Computed values

[GGA-PBE] TiWCSi (space group R3m): volume = 13.2 Å³ per atom
[GGA-PBE] LuLaO₂S (space group P3m1), under biaxial strain of -1.5% in the (0001) plane: volume = 21.7 Å³ per atom
[MACE-MPA-0 (machine-learned potential)] NiRu₂CoSi₄ (space group Pm): volume = 12.9 Å³ per atom
[PET-OMat-S (machine-learned potential)] NiCoMn₂ (space group Pmmm), under biaxial strain of -1% in the (001) plane: volume = 10.5 Å³ per atom
[r2SCAN+D4] Al₃NPAs (space group P3m1), uniaxially strained by -1.2% along [0001]: volume = 17.3 Å³ per atom
[MACE-MPA-0 (machine-learned potential)] CdSrF₄ (space group R3̄m), at a pressure of 4 GPa: volume = 14.6 Å³ per atom
[GGA-PBEsol] ZrHfSe₄ (space group I4̄m2), at a pressure of 1.5 GPa: volume = 24.3 Å³ per atom
[PBE+U] V₂Na₃CsF₁₂ (space group P4̄m2): volume = 16.0 Å³ per atom
[SevenNet-l3i5 (machine-learned potential)] PbGe₂SiO₈ (space group C2): volume = 16.5 Å³ per atom
[r2SCAN+D3(BJ)] Te5Se7 (space group P1), +2% biaxial strain in the (001) plane: volume = 30.3 Å³ per atom
[PET-OMat-S (machine-learned potential)] PdMnSbBi (space group P3m1), under biaxial strain of +1.5% in the (0001) plane: volume = 22.5 Å³ per atom
[GGA-PBEsol] CuCoMn₂Sb₂ (space group P4̄m2), under biaxial strain of +1.5% in the (100) plane: volume = 17.0 Å³ per atom
[optB88-vdW] double perovskite WMgBa₂O₆ (space group Fm3̄m): volume = 13.6 Å³ per atom [expt.: volume = 13.35 Å³/atom (diffraction)]
[MACE-MPA-0 (machine-learned potential)] SnCa₂ (space group P6₃/mmc): volume = 30.2 Å³ per atom
[r²SCAN] cubic FeBaO₃ (space group Pm3̄m): volume = 12.2 Å³ per atom [expt.: FeBaO3 (R3m): volume = 13.08 Å³/atom (293 K, diffraction)]
[GGA-PBEsol] NbTaLi₂O₆ (space group R3), at a pressure of 4 GPa: volume = 10.2 Å³ per atom